Co5Al6 [C2/m, No. 12], substitutional iron on the cobalt site (FeCo) (14-fold site), 1-in-15 replacement by HSE -> substitutional energy 1.05 eV
NbMo [Fd-3m], (001) surface, 12.8 Å film by GGA-PBEsol -> density of states N(E) averaged over approximately E_F ± 0.2 eV 1.001 states/eV per atom
MnRhAs(11-20) [P6_3mc, No. 186], film thickness 8.1 Å by HSE -> density of states N(E) averaged over approximately E_F ± 0.2 eV 0.333 states/eV per atom, spin polarisation in the vicinity of the Fermi level 8.11 %, highest spin moment of any atom 4.226 Bohr magnetons
Hf2Ti3Ge4 [P2_1/c, No. 14] by PET-OMAD-S (machine-learned potential) -> ΔE_f -0.85 eV/atom
IrNiCu2Al4 [Cmm2], neutral Ir vacancy, 32-atom cell, from the pure elements by AM05 (remark: doubtful: it includes the strain energy of another functional's geometry) -> E_f 3.02 eV
Hf2TiSnS8 [C2/m, No. 12], two-dimensional structure, 1-layer by r2SCAN+D3(BJ) -> ΔE_f -1.38 eV/atom
SrCuBi(11-20) [P6_3/mmc, No. 194], film thickness 4.6 Å by HSE -> calculated E_g (direct) 1.362 eV
TlIn4I5 [Immm, No. 71], neutral copper interstitial defect (Cu_i), pure-element reservoirs, 30-atom supercell by GGA-PBEsol -> E_f 1.87 eV
stannite-type Cu2CdSiTe4(100), film thickness 15.2 Å by TM -> VBM depth below vacuum 5.26 eV
body-centered cubic V(11-20), film thickness 10.7 Å by GGA-PBEsol -> calculated bandgap 0.00 eV; vs observed: bulk V (Im-3m): band gap = 0 eV (a metal, no gap)
Cu2InAlS4 [Fmm2, No. 42] by r²SCAN -> cell volume per atom 19.7 Å³/atom
SrScPt2Zn(100) [I-4m2, No. 119], film thickness 10.4 Å by PET-MAD-S 1.6 (machine-learned potential) -> specific surface energy 1.15 J m-2
V4SnC2Se(11-20) [P-6m2, No. 187], film thickness 6.2 Å by rev-vdW-DF2 (remark: doubtful: it includes the strain energy of another functional's geometry) -> specific surface energy 2.12 J m-2
Y2CoAl [P4/mmm, No. 123], substitutional zinc on the aluminum site (ZnAl), 1-in-8 replacement by r²SCAN (remark: doubtful) -> total spin moment per cell 6.314 Bohr magnetons
AgHS [C2/m, No. 12] by r²SCAN -> calculated widest DOS gap near the Fermi level E_F 0.925 eV, calculated energy separation between the highest filled and lowest empty states 0.925 eV
Zr8N7 [C2/m, No. 12], neutral nitrogen vacancy defect (VN) (site 2 of 4), simulation box of 30 atoms by BLYP -> density of states N(E) averaged over approximately E_F ± 0.4 eV 0.368 states/eV per atom
Ti2As(001) [I4/mmm, No. 139], film thickness 14.1 Å by optB88-vdW -> vacuum work function 3.07 eV
La3Se4 [I-43d], P substituting for Se, 6.25% P by HISS -> density of states N(E) averaged over approximately E_F ± 0.4 eV 0.427 states/eV per atom
Ti2VAu [P4_2/mmc, No. 131], substitutional zirconium on the titanium site (Zr_Ti), 1-in-16 replacement by GGA-PBEsol -> substitutional energy 0.42 eV
In5Ga2P3As4 [Cm, No. 8], neutral indium vacancy defect (VIn) (site 3 of 5), pure-element reservoirs, 42-atom supercell by MACE-MPA-0 (machine-learned potential) -> E_f 2.90 eV
Ba4SrB3N6 [Im-3m, No. 229], neutral nitrogen vacancy defect (VN), pure-element reservoirs, 28-atom supercell by GGA-PBEsol -> E_f 3.81 eV
YRuSi(010) [Pnma, No. 62], film thickness 4.3 Å by r²SCAN -> specific surface energy 1.64 J m-2
Pt12Al3Ga [P-42m, No. 111] by r²SCAN -> cell volume per atom 14.8 Å³/atom
full-Heusler MnCo2Al, substitutional iridium on the cobalt site (IrCo), 1-in-16 replacement by PBEsol+DMFT -> largest paramagnetic-state d-shell local moment at long times 3.228 Bohr magnetons, largest instantaneous d-shell magnetic moment 3.452 Bohr magnetons